Calculated properties

* Ca<sub>4</sub>GaBi [C2/c]: DFT-r2SCAN slope of ln(magnetic moment) vs. ln(volume) -0.09, bulk modulus of elasticity 26.3 GPa
* La<sub>4</sub>Sn<sub>2</sub>Sb [I-42d]: DFT-r2SCAN plasma energy 1.44 eV, root-mean-square Fermi velocity 1.80 ×10⁵ m/s, figure of merit ρ<sub>0λ</sub> 47.0 ×10⁻¹⁶ Ω m², ħω_p,min 1.42 eV, maximum plasma frequency 1.45 eV, ρλ along the most favorable axis 46.9 ×10⁻¹⁶ Ω m²
* PdPtCuSn [I-4m2]: DFT-r2SCAN mean atoms-in-molecules (AIM) basin volume for Pd 16.0 Å^3, mean atoms-in-molecules (AIM) basin volume for Pt 19.1 Å^3, mean atoms-in-molecules (AIM) basin volume for Cu 11.5 Å^3, mean atoms-in-molecules (AIM) basin volume for Sn 15.0 Å^3
* Sc<sub>4</sub>ZrNi<sub>5</sub> [P4/mmm]: DFT-r2SCAN plasma energy 5.41 eV, root-mean-square Fermi velocity 4.97 ×10⁵ m/s, figure of merit ρ<sub>0λ</sub> 8.72 ×10⁻¹⁶ Ω m², ħω_p,min 5.21 eV, maximum plasma frequency 5.51 eV, ρλ along the most favorable axis 8.19 ×10⁻¹⁶ Ω m²
* Y<sub>3</sub>RhSi<sub>3</sub> [C2/m]: DFT-r2SCAN C<sub>44</sub> 82.9 GPa, C<sub>55</sub> 58.7 GPa, C<sub>66</sub> 80.1 GPa, C<sub>15</sub> -6.0 GPa, C<sub>25</sub> 0.4 GPa, C<sub>35</sub> 0.0 GPa
* MgH<sub>4</sub>C<sub>4</sub>O<sub>6</sub> [C2/c]: DFT-r2SCAN pressure coefficient of the band gap dE_g/dP -18.6 meV/GPa, calculated slope of E<sub>g</sub> versus the natural logarithm of volume 0.77 eV, calculated direct band gap deformation potential ∂E<sub>g</sub>,dir/∂ln V 0.39 eV, bulk modulus of elasticity 41.2 GPa
* C<sub>10</sub>H<sub>10</sub>Cl<sub>2</sub>N<sub>2</sub>O [P-1]: r²SCAN+rVV10 shifted to the HSE06 gap refractive index at 589 nm nearly normal to the bc plane 1.71, refractive index n for 589 nm light polarised nearly perpendicular to (010) 1.81, 589 nm refractive index for polarization 7° off the c-axis 1.84
* LiZn<sub>2</sub>GaSe<sub>4</sub> [I-42m]: DFT-r2SCAN minimum Ga–Se interatomic distance 2.41 Å, minimum Zn–Se interatomic distance 2.46 Å, minimum Li–Se interatomic distance 2.51 Å
* Zn<sub>2</sub>InGa<sub>2</sub> [P4/mbm]: DFT-r2SCAN hyperbolic spectral bandwidth Δ(ħω) 0.00 eV, average imaginary part of the interband relative permittivity (800–2500 nm) 79
* NbRuPtGa [I-4m2]: DFT-r2SCAN interband ε<sub>2</sub> at 3 eV 25, interband ε<sub>2</sub> at 5 eV 11
* PuRu<sub>3</sub>C [Pm-3m]: DFT-r2SCAN density of states at the Fermi energy 0.43 per eV per atom
* Al<sub>2</sub>SiO [I-42d]: DFT-r2SCAN lightness (L*) 75, redness (a*) 1, CIE 1976 b* coordinate 0.00, CIELAB chroma C* 1
* NiPt2 [C2/m]: DFT-r2SCAN electric field gradient V<sub>zz</sub> at Ni 1.40 ×10²¹ V/m², nickel electric field gradient (EFG) asymmetry parameter 0.21, Ni quadrupolar coupling magnitude 5.47 MHz, max. NQR freq. (Ni) 2.76 MHz
* KSc(SeO3)2 [P63mc]: DFT-HSE06 calculated bandgap 5.82 eV [experiment: KSc(SeO3)2 (Pnma): optical gap = 5.4 eV (298 K, UV-vis diffuse reflectance)]
* CeNiSn3 [Cmmm]: DFT-r2SCAN density of states at the Fermi energy 0.35 per eV per atom
* YbNiAl [P-62m]: DFT-r2SCAN spectral reflectance R(λ) at 450 nm 54 %, spectral reflectance R(λ) at 550 nm 56 %, spectral reflectance R(λ) at 633 nm 59 %, spectral reflectance R(λ) at 650 nm 59 %
* C<sub>12</sub>H<sub>11</sub>IO [P-1]: r²SCAN+rVV10 shifted to the HSE06 gap refractive index n for 589 nm light polarised nearly perpendicular to (010) 1.77, 589 nm refractive index for polarization 37° off the c-axis 1.83, index of refraction at 36° to the a-axis for a wavelength of 589 nm 1.92
* NbVRh<sub>2</sub> [P4/mmm]: DFT-r2SCAN density of states at the Fermi energy 0.76 per eV per atom
* TaNi4Rh [F-43m]: DFT-r2SCAN Ta magnetic moment -0.10 Bohr magnetons, Ni magnetic moment 0.39 Bohr magnetons, Rh magnetic moment 0.40 Bohr magnetons
* FrSb(AsO<sub>4</sub>)<sub>2</sub> [P-3], 121Sb Mössbauer effect: DFT-r2SCAN Sb isomer shift relative to InSb 8.79 mm/s, Sb quadrupole interaction eQV_zz 0.33 mm/s, electric field gradient V<sub>zz</sub> at Sb -0.76 ×10²¹ V/m², antimony electric field gradient (EFG) asymmetry parameter 0.00
* Y<sub>10</sub>Si<sub>17</sub> [Imm2]: DFT-r2SCAN closest Si–Si contact distance 2.32 Å, minimum Y–Si interatomic distance 2.93 Å
* C6H3FeN2O5 [C2/c]: r²SCAN+rVV10 bulk-to-shear modulus ratio 2.40, speed of longitudinal sound waves 4.58 km s⁻¹, shear-wave speed c<sub>s</sub> 2.37 km s⁻¹, mean acoustic wave velocity 2.65 km s⁻¹, Debye temperature 366 K, κ<sub>min</sub> 1.1 W/(m·K)
* WCrRuPt [Pmmm]: DFT-r2SCAN DOS at the Fermi level (SOC included) 0.48 per eV per atom, cohesive energy including spin-orbit coupling 5.69 eV/atom
* TiCrRhGa [F-43m]: DFT-r2SCAN E<sub>form</sub> -0.52 eV/atom
* CsAlP<sub>2</sub>Se<sub>2</sub>S<sub>5</sub> [C2]: r²SCAN+rVV10 ⟨q<sub>Bader</sub>⟩(Cs) 0.85 e, ⟨q<sub>Bader</sub>⟩(Al) 2.33 e, ⟨q<sub>Bader</sub>⟩(P) 1.26 e, ⟨q<sub>Bader</sub>⟩(Se) -0.64 e, ⟨q<sub>Bader</sub>⟩(S) -0.88 e
* Ca<sub>2</sub>Pt<sub>4</sub>InSb<sub>3</sub> [P-4m2]: DFT-r2SCAN spectral reflectance R(λ) at 450 nm 34 %, spectral reflectance R(λ) at 550 nm 50 %, spectral reflectance R(λ) at 633 nm 54 %, spectral reflectance R(λ) at 650 nm 56 %
* Li<sub>4</sub>TiTcO<sub>6</sub> [C2]: DFT-HSE06 calculated min. direct gap 3.11 eV
* Sn<sub>3</sub>AsTe<sub>2</sub> [I4/mmm]: r²SCAN+rVV10 interband ε<sub>2</sub> at 0.5 eV 28, interband ε<sub>2</sub> at 0.75 eV 6.5, interband ε<sub>2</sub> at 1 eV 4.9, interband ε<sub>2</sub> at 1.25 eV 32, interband ε<sub>2</sub> at 1.5 eV 70, interband ε<sub>2</sub> at 2 eV 44
* Y4Ag2GaAl [R-3m]: DFT-r2SCAN wavelength of the reflectance dip 390 nm, R at the reflectance dip 42 %
* Ca<sub>3</sub>Pt<sub>2</sub>Sn<sub>7</sub> [Cmmm]: DFT-r2SCAN resistivity × MFP, worst axis 37.6 ×10⁻¹⁶ Ω m²
* Ti<sub>2</sub>MoIr [P4/mmm]: DFT-r2SCAN resistivity × MFP, worst axis 11.5 ×10⁻¹⁶ Ω m²
* Ra<sub>2</sub>GdSbO<sub>6</sub> [Fm-3m]: DFT-r2SCAN max. NQR freq. (O) 1.33 MHz